First-principles data

| Crystal | Symmetry | System | observed | Theory | Result |
|---|---|---|---|---|---|
| ordered Cs2Ga0.5Al0.5SbTe | C2, no. 5 | - | - | r2SCAN meta-GGA | net magnetic moment μ 0.00 μ_B/atom |
| Mo7Ti | P4/mmm, no. 123 | spin-orbit: if heavy | - | r2SCAN meta-GGA | phonon-limited resistivity at 300 K along the most conductive direction (r2SCAN, with any spin-orbit correction) 6.46 μΩ-cm; ratio of worst-direction to best-direction resistivity in r2SCAN, after any SOC correction 1.05; phonon contribution to the electrical resistivity at 77 K (Ziman formula) 0.65 μΩ-cm; phonon-limited TCR at 300 K (r2SCAN, including any SOC correction) 0.388 % per K; r2SCAN Drude scattering time τ of electrons at 300 K, including any SOC correction 16.3 fs; unscreened plasma frequency (r2SCAN, spin-orbit corrected where applicable) 6.76 eV |
| lithium hydroxide | P4/nmm, no. 129 | - | bulk modulus 11.4 GPa (neutron powder diffraction) | r2SCAN+rVV10 | bulk modulus B 26 GPa |
| rock-salt potassium fluoride | - | - | volume 19.11 Å³/atom (diffraction) | r2SCAN meta-GGA | V/N 18.8 Å^3/atom |